First-principles data

crystal, symmetry, system, measured, theory, remark, result
Co2Ag3Al3, P4/mmm, at 10 gigapascals, -, SCAN+rVV10, -, net spin moment 0.2 μB per atom
VNi4S4, I-42m, keeping the HfNi4S4 lattice, -, hybrid DFT (HSE06), -, electronic density of states near the Fermi level (within about 0.2 eV) 0.606 states/eV per atom
Hf2TiTe6, C2/m, -, -, r²SCAN+rVV10, doubtful: it includes the strain energy of another functional's geometry, E_form -0.9 eV/atom
Ni3Sn, P63/mmc, +2% uniaxial strain along [11-20], "unstrained Ni3Sn (P63/mmc): a = 5.295, c = 4.247 Å (diffraction)", DFT (r2SCAN), -, unit-cell parameter a 5.249 Å; length of lattice vector c 4.190 Å; mass density 9.664 g/cm3; average nearest-neighbor distance ⟨dNN⟩ 2.539 Å; shortest bond length from Ni to its first coordination sphere 2.511 Å; first-shell Ni bond distance (max.) 2.807 Å
V2SnO6, P-31m, magnetic moments reversed on every other (0001) plane, -, LAK, -, electronic density of states near the Fermi level (within about 0.4 eV) 0.420 states/eV per atom; maximum spin magnetic moment on a single atom 1.006 Bohr magnetons
Zr2HfS4Se2, Cm, keeping the Zr2TiS4Se2 lattice, -, HSE06+D3(BJ), -, computed minimum vertical band gap 1.517 eV
CsZnP, P-6m2, uniaxial strain ε = -2.4% along [1-100], -, DFT (PBEsol), -, directionally averaged hole effective mass (harmonic mean) 0.257 m_e; strain energy per atom 4.645 meV/atom; tension-positive uniaxial stress -2.213 GPa
Sc4GeTe3, Pm-3m, +2% biaxial strain in the (001) plane, -, LAK, -, electronic density of states near the Fermi level (within about 0.2 eV) 0.509 states/eV per atom; strain energy per atom 8.809 meV/atom; ⟨σ∥⟩ (tension positive) 3.020 GPa
IrCo8, I4/mmm, -, -, SOGGA, -, net spin moment 1.4 μB per atom
La2CoNiC, P4/mmm, -, -, r²SCAN+rVV10, -, E_form -0.1 eV/atom
CaCoRuGe2, C2, -, -, rev-vdW-DF2, doubtful: it includes the strain energy of another functional's geometry, ΔE vs. I-4m2 order -4.502 meV/atom
Ba3ZnO4, Amm2, -, -, MACE-MPA-0 (machine-learned potential), -, E_form -2.2 eV/atom
Hf5Fe, C2/m, -, -, SevenNet-l3i5 (machine-learned potential), -, E_form -0.1 eV/atom
MoSi4C5, R3m, -, -, DFT (LDA), doubtful: it includes the strain energy of another functional's geometry, E_form 0.0 eV/atom
NiGaF6, R-3, magnetic ordering: ferromagnetic, -, DFT (r2SCAN), -, net spin moment 0.4 μB per atom
ScPt2Ag, P4/mmm, -, -, hybrid DFT (HSE06), -, computed band-gap energy 0.0 eV
FePt2Ni, P4/mmm, +6.75% shear strain between [110] and [001], -, MACE-MPA-0 (machine-learned potential), -, strain energy per atom 22.44 meV/atom; shear stress 7.753 GPa
SnZnSi2O6, R3, keeping the SnZnGe2O6 lattice, -, N12-SX, -, computed band-gap energy 4.2 eV
Ni2Fe2Co3, R3m, -, -, DFT (r2SCAN), -, E_form 0.0 eV/atom
TiMo2TaSi4, Pmm2, "biaxial ε∥ = -1.2%, (100) plane", -, DFT (r2SCAN), -, first-shell Si bond distance (max.) 3.158 Å; (100) out-of-plane strain 1.136 %
LiHg2TlTe4, I-42m, -, -, PBEsol+D3(BJ), -, E_form -0.2 eV/atom
CuGeF6, P-3, -, -, SevenNet-0 (machine-learned potential), -, B0 20 GPa
Mo3Si5Ge, C2, -, -, DFT (r2SCAN), -, B0 213 GPa
TlSeS, P21/c, -, -, DFT (r2SCAN), -, E_form -0.1 eV/atom